DFT results

hafnium tetrachloride (P2/c) was studied in PBE+D3(BJ), where its lowest Γ-point phonon frequency excluding acoustic modes (imaginary reported as negative) equals 39.30 cm^-1, its ⟨ε∞⟩ equals 3.242 and its long-wavelength index of refraction (isotropic average) equals 1.800.
Nd2CuO4 (I4/mmm) (-1.5% biaxial strain in the (001) plane) was studied in HSE06, where its calculated Eg equals 0.00 eV.
Within r2SCAN, NaMnF4 (P21/c) is found to have a magnetic moment of 0.67 μB per atom.
Hf3V2S10 (P-3m1) was studied in PBE+D3(BJ), where its volume equals 19.6 Å³ per atom.
Within PBE+D3, SnGe3O8 (Cmmm) (+1.2% uniaxial deformation along [010]) is found to have an electron effective mass m* of 0.21 m_0.
Within r2SCAN, Fe2CoNi (Fm-3m) (P = 12 GPa) is found to have a DOS within ~0.2 eV of EF of 1.231 states/eV per atom, a mean magnitude of the group velocity on the Fermi surface of 2.529 10⁵ m/s, a spin polarization around the Fermi energy of -79.65 % and a max. atomic spin moment ms of 2.959 μ_B.
An atomically thin sheet of VSeTe was studied in LDA, where its magnetic moment equals 0.23 μB per atom.
Within PBEsol, wurtzite aluminum arsenide (P63mc) (at the lattice parameters of GaAs) (remark: without LO-TO splitting) is found to have a highest Γ-point phonon frequency of 361 cm^-1. In the lab, unstrained AlAs (zinc blende, F-43m) shows a highest zone-centre phonon of 363 cm⁻¹ (Raman).
Ge2ZrTiO6 (I4mm) was studied in WC (remark: doubtful: it includes the strain energy of another functional's geometry), where its E_f equals -2.27 eV atom⁻¹.
Within PBE, CoPdNi2 (C2/m) (-1% uniaxial deformation along [100]) is found to have a volume of 12.1 Å³ per atom.
Mo3CrN4 (P2/m) was studied in PBEsol (remark: doubtful), where its DOS within ~0.2 eV of EF equals 0.525 states/eV per atom.
Within PBE, MoSiC2 (R3m) (+1.2% biaxial strain in the (10-10) plane) is found to have a DOS within ~0.2 eV of EF of 0.408 states/eV per atom, a mean magnitude of the group velocity on the Fermi surface of 2.994 10⁵ m/s, an elastic strain energy of 4.195 meV/atom and an average in-plane normal stress (+ tensile, − compressive) of 4.781 GPa.
Within PBE, Ga8P5As3 (Pm) (ε_biax = +1.5% in the (100) plane, all other strains zero) is found to have an elastic strain energy of 4.928 meV/atom and an average in-plane normal stress (+ tensile, − compressive) of 2.458 GPa.
HfZrTi2Si4 (Pm) (+1% biaxial strain in the (010) plane) was studied in SevenNet-l3i5 (machine-learned potential), where its elastic strain energy equals 2.214 meV/atom and its average in-plane normal stress (+ tensile, − compressive) equals 2.138 GPa.
W4S5Se3 (Pm) (+1% biaxial strain in the (001) plane) was studied in GFN1-xTB (tight binding), where its volume equals 18.0 Å³ per atom.
FeCoB (Amm2) (+3% uniaxial deformation along [100]) was studied in WC, where its magnetic moment equals 0.97 μB per atom.